Q: What does MACE-MPA-0+D3(BJ) (machine-learned potential) give for MgZn4O5 in R3m?
A: The polycrystalline shear modulus in the Voigt-Reuss-Hill approximation is 41.50 GPa, the VRH-averaged elastic modulus E is 113.0 GPa, the elastic modulus C$_{11}$ is 211.4 GPa, the elastic modulus C$_{12}$ is 107.1 GPa, the elastic modulus C$_{13}$ is 90.13 GPa and the elastic modulus C$_{33}$ is 222.7 GPa.

Q: What does PBE give for ordered InSb$_{0.5}$P$_{0.5}$ in P3m1, #156?
A: The polycrystalline shear modulus in the Voigt-Reuss-Hill approximation is 21.82 GPa, the VRH-averaged elastic modulus E is 56.29 GPa, the elastic modulus C$_{11}$ is 74.27 GPa, the elastic modulus C$_{12}$ is 33.28 GPa, the elastic modulus C$_{13}$ is 23.55 GPa and the elastic modulus C$_{33}$ is 92.90 GPa.

Q: What does LDA give for Zr$_{3}$Se$_{4}$Te$_{2}$ in P3m1, #156?
A: The N(E) within ~0.4 eV of E$_{F}$ is 0.213 states/eV per atom.

Q: What does r2SCAN give for the TaWMo (100) surface in Fmm2, #42 (d$_{slab}$ = 7.9 Å)?
A: The WF is 4.07 eV.

Q: What does PBE0@PBE give for a C-on-N substitution (C$_{\mathrm{N}}$) (site 2 of 8) in ordered Ge$_{2.5}$Si$_{0.5}$N$_{4}$ in Pm, #6 (site fraction 1/16) (remark: doubtful)?
A: The calculated maximum gap around the Fermi energy is 2.429 eV.

Q: What does LDA give for a neutral Mg vacancy (site 3 of 3) in MgZnO2 in P3m1 (48-atom cell) (remark: doubtful: the moment doesn't fit the electron count, so bands are partly filled on this k-mesh)?
A: The total spin magnetic moment of the cell is 1.781 μB and the maximum local spin moment is 0.343 μB.

Experiment gives Mn2Sb (P4/nmm) a formation enthalpy of -27 kJ/mol (give or take 0.015, at 298 K, by direct synthesis calorimetry).
Task: estimate the SevenNet-l3i5 (machine-learned potential) result for Mn$_{2}$Sb in P4/nmm, #129 (remark: not the ground state).
Answer: ΔE$_{f}$ 0.05 eV/atom

As measured, Cd0.5Zn0.5S0.5Se0.5 (wurtzite, P63mc) has a band gap of 2.43 eV (film, 300 K, optical transmission).
Q: What does r2SCAN give for a neutral Se antisite on the S site (Se$_{\mathrm{S}}$) in CdZnSSe in P3m1, #156 (36-atom supercell)?
A: The calculated maximum gap around the Fermi energy is 1.099 eV and the calculated energy separation between the highest filled and lowest empty states is 1.099 eV.

Task: estimate the PBE result for the ZrGe (001) surface in Fm$\bar{3}$m, #225 (d$_{slab}$ = 21.6 Å) (remark: doubtful: it includes the strain energy of another functional's geometry).
Answer: γ$_{surf}$ 0.85 J m-2

Task: estimate the vdW-DF-cx result for a W-on-Zr substitution (W$_{\mathrm{Zr}}$) in ZrTe$_{5}$ in Cmcm, #63 (site fraction 1/6) (remark: doubtful: it includes the strain energy of another functional's geometry).
Answer: substitution energy E$_{sub}$ 4.15 eV

Task: estimate the PBEsol+D3(BJ) result for the ordered ZnS$_{0.5}$Se$_{0.5}$ (11$\bar{2}$0) surface in P3m1, #156 (d$_{slab}$ = 7.8 Å).
Answer: electron affinity χ 3.59 eV

Q: What does LDA give for Sb substituting for Ge (next to 4 Ge) in SnGe3 in P3m1 (1 in 27) (remark: doubtful)?
A: The N(E) within ~0.4 eV of E$_{F}$ is 0.153 states/eV per atom.